Formula, Space group, Case, Functional, Remark, Calculated energy band gap [eV], experimental value
InGa₂N₃, P6₃mc, biaxially strained by -1% in the (0001) plane, HSE06@PBE, -, 1.5, -
Hg4S2SeTe, P3m1, P3m1 order with 10% unlike pairs, PBE0, -, 0.3, -
Ga₂Al₃BN₆, P3m1, -, HSE06, -, 4.2, -
monoclinic GaAlO3, C2/m, -, HSE06@PBE, -, 5.1, "GaAlO3 (alloy, R-3c): band gap 6.45 eV (film, XPS energy-loss onset)"
galena (PbS), -, -, PBEsol+SOC, -, 0.0, "band gap 0.41 eV (cubic, 298 K)"
ordered Sn₀.₅Ge₀.₅STe₀.₂₅Se₀.₇₅, -, "nanosheet, -0.8% equibiaxial in-plane strain", HSE03, "doubtful: the step to a band edge, which was taken from another method's bands, may not hold here", 0.0, -
Ga3PAs2, P3m1, "+1.5% biaxial strain in the (0001) plane, other dimensions held", PBE0@PBE, -, 1.7, -
SnTiS₂Se₂, P3m1, biaxially strained by +1% in the (0001) plane, LDA, -, 0.0, -
ordered Al₀.₂₅In₀.₇₅P, P4̄3m, -, PBE0, -, 2.9, "Al0.25In0.75P (alloy, P63mc): band gap 2.05 eV (nanostructure, 300 K, cathodoluminescence)"
m-HfO₂, -, -, GW (G0W0 from PBE), -, 5.6, band gap 5.7 eV (monoclinic)
WSSe, P-3m1, -2% biaxial strain in the (0001) plane, PBE+D3(BJ), -, 0.3, "WSSe (P3m1): optical gap 1.89 eV (film, 1 layer, 4 K, reflectance contrast and photoluminescence)"
ordered AlTe₀.₅Se₀.₃₇₅S₀.₁₂₅, P3m1, biaxially strained by -2.4% in the (0001) plane, HSE06@PBE, -, 1.4, -
InSe, P63/mmc, started as wurtzite, r²SCAN, -, 0.0, InSe (phase not stated): band gap 1.32 eV (0 K)
Sc₂YAlO₆, R3, -, GW (G0W0 from PBE), -, 6.6, -
CsO3Cl, R3m, +0.75% biaxial strain in the (11-20) plane, PBE+D3(BJ), -, 5.0, -
Mo₃Al, Immm, sheared by +4.5% between the [010] and [001] axes, r²SCAN, -, 0.0, "unstrained Mo3Al (A15, Pm-3n): band gap 0 eV (a metal, no gap)"